Computed values

Q: What does PET-OMat-S (machine-learned potential) give for rhombohedral HfZrSe₄ in R-3m?
A: The energy of formation is -1.00 eV per atom.

In experiments on H4NBr (solid, Pm-3m), the formation enthalpy is -64.57 kcal/mol (298 K).
Task: estimate the TPSS result for H4NBr in P-43m (remark: doubtful: it includes the strain energy of another functional's geometry).
Answer: energy of formation -0.48 eV per atom

Task: estimate the PET-OMat-S (machine-learned potential) result for monoclinic Sc₃AlN₄ in C2/m.
Answer: energy of formation -1.72 eV per atom

Task: estimate the PET-OMAD-S+D3(BJ) (machine-learned potential) result for trigonal HfZr₃Se₈ in P-3m1.
Answer: energy of formation -1.32 eV per atom

Task: estimate the DFT (PBE) result for AuSbTe2 in R3m.
Answer: energy of formation -0.05 eV per atom

Q: What does PET-OMAD-S (machine-learned potential) give for YLuAsBi in R3m?
A: The energy of formation is -1.09 eV per atom.

Task: estimate the DFT (PBE) result for monoclinic Nb₂AsP in Pc.
Answer: energy of formation -0.85 eV per atom

Task: estimate the AM05 result for SnGeSi2O8 in Immm (remark: doubtful: it includes the strain energy of another functional's geometry).
Answer: energy of formation -2.05 eV per atom

Q: What does MACE-MPA-0 (machine-learned potential) give for orthorhombic Rb₃TlGa₄Se₄Te₄ in C222?
A: The energy of formation is -0.73 eV per atom.

Q: What does PET-OMAD-S (machine-learned potential) give for orthorhombic NaLiBa₅CaN₂ in Amm2?
A: The energy of formation is -0.33 eV per atom.

Task: estimate the MACE-MPA-0 (machine-learned potential) result for Ag2ZnSnO4 in C2/m.
Answer: energy of formation -1.16 eV per atom

Experimentally, LaC2 (I4/mmm) has a formation enthalpy of -17 kcal/mol (298 K).
Task: estimate the DFT (PBE) result for tetragonal LaC2 in I4/mmm.
Answer: energy of formation -0.25 eV per atom

Task: estimate the DFT (PBE) result for tetragonal PdAg₃ in I4/mmm.
Answer: energy of formation -0.05 eV per atom

Q: What does DFT (r2SCAN) give for orthorhombic Hf₂SnGeO₈ in Immm (remark: doubtful: it includes the strain energy of another functional's geometry)?
A: The energy of formation is -2.84 eV per atom.

Q: What does DFT (PBEsol) give for cubic AgRh₃ in Pm-3m?
A: The energy of formation is 0.29 eV per atom.

Q: What does DFT (PBEsol) give for monoclinic Al₂InB₃As₆ in Cm?
A: The energy of formation is 0.10 eV per atom.

Q: What does PET-OMAD-S (machine-learned potential) give for Sn2Pb2Se3S in I4/mmm?
A: The energy of formation is -0.49 eV per atom.

Task: estimate the PET-MAD-S 1.6 (machine-learned potential) result for monoclinic Ag₆In₈BiSb in Cm.
Answer: energy of formation 0.02 eV per atom

Task: estimate the PBE+D3 result for SnCuO2 in P4mm (remark: doubtful: it includes the strain energy of another functional's geometry).
Answer: energy of formation -0.75 eV per atom

Q: What does DFT (PBEsol) give for monoclinic Ti₅NbN₆ in C2/m?
A: The energy of formation is -1.83 eV per atom.

Task: estimate the DFT (PBEsol) result for rhombohedral Co₆PdPtSi₈ in R3.
Answer: energy of formation -0.62 eV per atom

Task: estimate the rVV10 result for rhombohedral SnZnSSe in R3m (remark: doubtful: it includes the strain energy of another functional's geometry).
Answer: energy of formation -0.53 eV per atom

Task: estimate the PET-OMat-S (machine-learned potential) result for HfCoNiSi2 in I-4m2.
Answer: energy of formation -0.74 eV per atom

Q: What does DFT-LDA give for a free-standing 2D crystal of rhombohedral scandium(III) telluride (Sc₂Te₃) in R-3m (number of layers: 1) (remark: doubtful: it includes the strain energy of another functional's geometry)?
A: The energy of formation is -1.17 eV per atom.

When HfTiO4 (orthorhombic alpha-PbO2 type, disordered, Pbcn) is measured, the formation enthalpy is -2034 kJ/mol (powder, 298 K, oxide-melt solution calorimetry with tabulated oxide enthalpies).
Q: What does SCAN give for orthorhombic hafnium titanate (HfTiO₄) in Pmmm (remark: doubtful: it includes the strain energy of another functional's geometry)?
A: The energy of formation is -3.61 eV per atom.

Experimentally, SrF2 (Fm-3m) has a formation enthalpy of -289 kcal/mol (298 K).
Q: What does DFT-LDA give for cubic strontium fluoride (remark: doubtful: it includes the strain energy of another functional's geometry)?
A: The energy of formation is -4.20 eV per atom.

Q: What does DFT (PBE) give for orthorhombic Hf₂TiC₃ in Immm (remark: doubtful: it includes the strain energy of another functional's geometry)?
A: The energy of formation is -0.92 eV per atom.

Q: What does DFT (PBEsol) give for Sc2TaNbO8 in C222?
A: The energy of formation is -3.22 eV per atom.

Task: estimate the SCAN result for monoclinic Ga₅AlP₃As₃ in Pm (remark: doubtful: it includes the strain energy of another functional's geometry).
Answer: energy of formation -0.45 eV per atom

Q: What does DFT (r2SCAN) give for trigonal TiSi₃O₈ in P3m1 (remark: doubtful: it includes the strain energy of another functional's geometry)?
A: The energy of formation is -3.05 eV per atom.

Task: estimate the AM05 result for cubic V₂CoNi₃Sn₂ in Pn-3m (remark: doubtful: it includes the strain energy of another functional's geometry).
Answer: energy of formation -0.13 eV per atom

Task: estimate the PET-MAD-S 1.6+D3(BJ) (machine-learned potential) result for monoclinic KRb₅F₆ in C2/m.
Answer: energy of formation -2.96 eV per atom